DFT results

* TaSiCSn in Pmm2, -0.8% biaxial strain in the (001) plane: GGA-PBEsol atomic volume 16 Å³/atom
* TaWC2 in R-3m, +1.6% uniaxial strain along [1-100]: PET-OMat-S (machine-learned potential) atomic volume 11 Å³/atom
* Cd in Fm-3m: GGA-PBEsol atomic volume 21 Å³/atom; vs measured: Cd (P63/mmc): volume = 21.59 Å³/atom (diffraction)
* NaScZn4As4 in P2/m: r²SCAN atomic volume 20 Å³/atom